Simulation summary

At the HSE06 level, TaRhZn2 [P4mm] shows a volume of 15.0 Å³/atom.

According to SCAN, NbRh4Al5 [P4/mmm] has a volume of 13.7 Å³/atom.

According to HSE06, Co2Zn2Ge [P-3m1] (-0.8% [11-20] uniaxial strain) has a volume of 13.3 Å³/atom.

According to r²SCAN+D3(BJ), MgTaVO2F8 [Cm] has a volume of 14.7 Å³/atom.

At the r²SCAN+D4 level, RbK2Cu3P2 [R-3m] shows a volume of 23.3 Å³/atom.

At the r2SCAN level, Sc3Cu2Zn [P4/mmm] (+0.5% uniaxial strain along [110]) shows a volume of 17.5 Å³/atom.

At the HSE06 level, SrLu2S2H4 [I4/mmm] (+0.5% [100] uniaxial strain) shows a volume of 14.7 Å³/atom.

According to r2SCAN, Ba4NiZn [P4/mmm] has a volume of 40.4 Å³/atom.

At the vdW-DF2 level, HgNi [Pm-3m] (biaxial ε∥ = -1.5%, (001) plane) shows a volume of 17.7 Å³/atom. In experiments on unstrained HgNi (P4/mmm), the volume is 13.99 Å³/atom (diffraction).

According to AM05, ordered CaMg0.5Zn1.5 [R-3m] has a volume of 20.3 Å³/atom.

At the PET-OMat-S (machine-learned potential) level, TiMoCu6 [P4/mmm] shows a volume of 13.2 Å³/atom.

According to PBEsol, NbV5 [Cmmm] has a volume of 13.8 Å³/atom.